Computed values

1. perovskite gadolinium orthogallate: r2SCAN density ρ 8.14 g/cm³, decomposition energy (negative if stable) 24 meV per atom, crystal binding energy relative to isolated atoms 6.01 eV/atom
2. rhombohedral LaNaSe<sub>2</sub> in R-3m, no. 166: DD-r2SCANH with spin-orbit coupling DD-r²SCANH E<sub>g</sub>(min. direct) − E<sub>g</sub>(fundamental) 0.57 eV
3. LaTi2Be9 in R-3m: PBE E<sub>form</sub> -0.04 eV/atom
4. SrV2F6 in P-31m: r2SCAN+U density ρ 3.78 g/cm³, decomposition energy (negative if stable) 28 meV per atom
5. HfZr2Al in P4/mmm: r2SCAN density ρ 7.78 g/cm³, decomposition energy (negative if stable) 20 meV per atom, crystal binding energy relative to isolated atoms 5.62 eV/atom, Fermi-level density of states 0.72 per eV per atom
6. cubic NbRb<sub>3</sub>Te<sub>4</sub> in I-43m, no. 217: HSE06 computed bandgap energy 1.74 eV
7. stephanite (Ag<sub>5</sub>S<sub>4</sub>Sb): HSE06 computed smallest direct gap 1.56 eV [lab value: band gap = 1.62 eV (stephanite, powder, diffuse reflectance spectroscopy)]
8. orthorhombic AlF<sub>8</sub>LiMg<sub>2</sub> in Cmm2, no. 35: r2SCAN density ρ 3.16 g/cm³, decomposition energy (negative if stable) 20 meV per atom, crystal binding energy relative to isolated atoms 5.03 eV/atom
9. triclinic C<sub>2</sub>CuMnO<sub>6</sub> in P-1, no. 2: r2SCAN+U E<sub>form</sub> -1.54 eV/atom
10. perovskite rubidium copper trifluoride in I4/mcm, no. 140: r2SCAN+rVV10 V/N 13.8 Å³/atom
11. tetragonal CmW<sub>4</sub>C<sub>4</sub> in I4/m, no. 87: r2SCAN E<sub>form</sub> -0.14 eV/atom
12. orthorhombic AsFeNY in Cmcm, no. 63: r2SCAN total magnetic moment per atom 0.00 μ_B/atom
13. trigonal Al<sub>5</sub>Na<sub>3</sub>P<sub>6</sub> in P31m, no. 157: the RPA on the volume (on PBEsol's orbitals) volume in the random-phase approximation 20.58 Å³/atom
14. orthorhombic lithium iron(II) chloride in Imma, no. 74: r2SCAN total magnetic moment per atom 0.00 μ_B/atom
15. rhombohedral BrNbS in R3m, no. 160: optB86b-vdW V/N 22.2 Å³/atom
16. zinc blende beryllium telluride: HSE06 V/N 22.4 Å³/atom
17. monoclinic dilithium tetrachlorocuprate in C2/m, no. 12: r2SCAN maximum magnetic moment on an individual atom 0.58 Bohr magnetons, spontaneous magnetization 0.00 T, ferromagnetic stabilization energy relative to the lowest competing magnetic order -6 meV per magnetic atom
18. monoclinic CoHMoNaO<sub>5</sub> in Cc, no. 9: r2SCAN+U E<sub>form</sub> -1.74 eV/atom
19. orthorhombic I<sub>3</sub>KSr in Cmcm, no. 63: r2SCAN+rVV10 density ρ 3.95 g/cm³, decomposition energy (negative if stable) 4 meV per atom, crystal binding energy relative to isolated atoms 3.30 eV/atom
20. marcasite-type RuSb2 in Pnnm: the RPA on formation and cohesion (on PBEsol's orbitals) formation energy E<sub>f</sub> at the RPA level -0.32 eV/atom, RPA atomization energy per atom 4.29 eV/atom [lab value: formation enthalpy = -50.39 kJ/mol (powder, high-temperature direct synthesis calorimetry)]
21. Ca3Mn4N7 in P1: r2SCAN E<sub>form</sub> -0.72 eV/atom
22. orthorhombic Cu<sub>3</sub>PS<sub>2</sub>Se<sub>2</sub> in Pmn2<sub>1</sub>, no. 31: r2SCANh E<sub>form</sub> -0.32 eV/atom
23. LiGdSn in P-62m: r2SCAN V/N 24.4 Å³/atom
24. orthorhombic BBr<sub>2</sub>H<sub>4</sub>Y in I222, no. 23, gap: G0W0, wavelength: 589, thickness: 500: r2SCAN+rVV10 with independent particles and G0W0's gap independent-particle electronic dielectric constant 3.09